Computed values

compound & symmetry & case & functional & result & observed \\
\hline
V$_5$SiBi$_2$ & No. 140 & - & PBE & formation energy 0.09 eV/atom & - \\
CeMg & No. 221 & ε_[001] = +0.8%, uniaxial & PBEsol & volume 26.6 Å³/atom & unstrained CeMg (Pm-3m): volume = 29.61 Å³/atom (diffraction) \\